First-principles data

Hg₂SrBaP₂ (space group P-3m1, No. 164)
functional: LDA
lowest zone-center optical phonon frequency (negative if imaginary): 56.02 cm-1

VCdZnN₃ (space group Cm, No. 8)
functional: PBEsol
computed electronic band gap: 1.19 eV

C₁₀H₁₆N₂O₂ (space group P-1, No. 2), at 1.5 GPa
functional: vdW-DF-cx
V/N: 7.2 Å³ per atom
experiment: C10H16N2O2 (P-1) at ambient pressure: volume = 8.25 Å³/atom (150 K, diffraction)

PbNb₂Ti (space group P4₂/mmc, No. 131)
functional: PET-OMat-S (machine-learned potential)
remark: doubtful: the cell is unstable against strain in DFT
G_VRH: 16.59 GPa
E_Hill: 47.67 GPa
C11: 177.6 GPa
C12: 118.7 GPa
C13: 87.44 GPa
C33: 186.0 GPa

Ni₆MnTa (space group P4/mmm, No. 123)
functional: rVV10
computed electronic band gap: 0.00 eV

NbTi₂ZrN₄ (space group R3m, No. 160)
functional: PBEsol
enthalpy of formation: -1.75 eV per atom

Ag₃Cs₂I₂Br₃ (space group C2/m, No. 12)
functional: PBEsol
remark: doubtful: it relaxed to a cell whose proportions differ from the given one's by over 8%
effective mass of electrons: 0.30 mₑ

Pb₂PdLa (space group Cmcm, No. 63)
functional: r2SCAN
enthalpy of formation: -0.62 eV per atom